Simulation summary

Formula	Space group	Case	Functional	Remark	Result	measured
BeLiAs	P4/nmm	neutral missing As atom (v(As)), 48-atom supercell, elemental reference states	optB88-vdW	doubtful: it includes the strain energy of another functional's geometry	formation enthalpy 3.6 eV	-
AlGaSe3	Cm	-	DFT-PBEsol	-	unit-cell parameter a 16.15 Å; lattice parameter b 3.807 Å; c-axis lattice parameter 7.384 Å; ρ 5.010 g/cm^3; average nearest-neighbor distance 2.445 Å; conventional unit cell angle β 103.1 °	-
BiLiI4	Imma	-	revPBE	doubtful: it includes the strain energy of another functional's geometry	enthalpy of formation -0.7 eV/atom	-
Sn2GeN4	I-42d	-	DFT-PBEsol	-	ρ 6.826 g/cm^3; average nearest-neighbor distance 1.926 Å; unit-cell parameter a 7.267 Å; c-axis lattice parameter 6.745 Å; average nearest-neighbor distance around Sn (CN = 4) 2.112 Å; average nearest-neighbor distance around Ge (CN = 4) 1.859 Å	-
ordered GaTe0.5Se0.5	P3m1	-	PBE+D3(BJ)	-	computed lowest direct band-gap energy E_dir 0.331 eV	GaTe0.5Se0.5 (alloy, monoclinic, C2/m): band gap 1.8 eV (nanostructure, photoluminescence)
FeCl2	R-3m	atomically thin sheet, 1 layer thick	rev-vdW-DF2	-	enthalpy of formation -0.8 eV/atom	-
ordered TiSnS3.5Se0.5	Cm	atomically thin sheet, 1 layer thick	PBE+D3(BJ)	-	work function 6.1 eV	-
WMoN2	P3m1	neutral Mo vacancy (site 1 of 2), 32-atom cell, from the pure elements	DFT-PBE	-	formation enthalpy 0.4 eV	-
(110)-oriented CsCl-type CsI surface	Pm-3m	film 13.2 angstroms in thickness	DFT-PBE	-	computed lowest direct band-gap energy E_dir 3.341 eV	bulk CsI (Pm-3m): band gap 6.14 eV (9 K, three-photon spectroscopy)
(110)-oriented Cr2MoNbN2 surface	P4mm	film 8.5 angstroms in thickness	DFT-PBEsol	doubtful	density of states N(E) averaged over approximately EF ± 0.2 eV 0.698 states/eV per atom	-
(0001)-oriented AgAu2 surface	P-3m1	film 21.1 angstroms in thickness	PBEsol+D3(BJ)	-	density of states N(E) averaged over approximately EF ± 0.2 eV 0.280 states/eV per atom	-
ZnSr2TeO6	Fm-3m	-	DFT-PBE	-	longitudinal sound speed in the polycrystalline material 5.839 km/s; transverse elastic wave velocity in the polycrystal 3.244 km/s; Debye characteristic temperature from elastic data 451.5 K	-
defect chalcopyrite Al2CdTe4	I-4	Sn-for-Al substitution (Sn(Al)) (site 2 of 2), 1/10 substitution	DFT-PBE	-	energy of substitution 1.2 eV	-
ordered Zr0.5Hf0.5Se2	I-4m2	-	DFT-PBEsol	-	computed bandgap 0.0 eV	-
Ni3Fe5	C222	Zn-for-Fe substitution (Zn(Fe)) (site 3 of 4), biaxially strained by +2% in the (001) plane ({110} in cubic notation), 5% replaced by zinc	optB88-vdW	-	density of states N(E) averaged over approximately EF ± 0.4 eV 0.996 states/eV per atom; electron spin polarization in an energy window around EF -42.82 %; total magnetic moment per cell 55.9 Bohr magnetons; maximum local spin moment 2.569 Bohr magnetons	-
ordered KMg0.5Zn0.5F3	I4/mmm	Na-for-K substitution (Na(K)), 1/6 substitution	MACE-MPA-0 (machine-learned potential)	-	energy of substitution 0.6 eV	-
In3P2As	P3m1	(11-20) surface, 4.3 Å film	PBE+D3(BJ)	-	computed bandgap 1.8 eV	-
SnVSeS3	-	atomically thin sheet	DFT-PBEsol	-	work function 5.6 eV	-
GeSb2S2Te2	R3m	neutral missing Sb atom (v(Sb)) (site 1 of 2), periodic cell with 28 atoms	rVV10	-	mean outward NN displacement Δr around the defect 0.016 Å; largest host-atom relaxation distance 0.321 Å	-
(110)-oriented LiSi2N3 surface	Cmc2_1	film 9.1 angstroms in thickness	DFT (LDA)	-	average nearest-neighbor distance 1.731 Å; slab thickness between the outermost nuclei 7.741 Å; minimum interatomic distance 1.635 Å	-
In6PAs3Sb2	P3m1	neutral As self-interstitial (As(i)), periodic cell with 36 atoms	DFT (r2SCAN)	-	density of states N(E) averaged over approximately EF ± 0.4 eV 0.350 states/eV per atom	-
(10-10)-oriented WSiC2 surface	P6_3mc	film 13.4 angstroms in thickness	DFT-PBE	-	average nearest-neighbor distance 1.909 Å; slab thickness between the outermost nuclei 12.82 Å; minimum interatomic distance 1.808 Å	-
(010)-oriented AgLi2Cl3 surface	Immm	film 10.5 angstroms in thickness	DFT-PBE	doubtful: it includes the strain energy of another functional's geometry	surface energy σ 0.1 J/m^2	-
ordered Ti2In0.5Al0.5C	P-6m2	neutral missing C atom (v(C)), periodic cell with 32 atoms	PBE+rVV10L	-	density of states N(E) averaged over approximately EF ± 0.4 eV 0.465 states/eV per atom	-